First-principles data

HfWSi (P6̄2m) was studied in DFT (r2SCAN), where its E_f equals -0.54 eV per atom.

Within DFT (r2SCAN), KZn4P3 (R-3m) is found to have a volume of 19.9 Å³/atom. When KZn4P3 (R-3m) is measured, the volume is 20.19 Å³/atom (200 K, diffraction).

Ba2CdTeO6 (R-3) was studied in DFT (r2SCAN), where its net magnetization equals 0.00 μ_B/atom.

Within hybrid DFT (HSE06), Ag₂InAlO₄ (P3̄m1) is found to have an E_f of -1.45 eV per atom.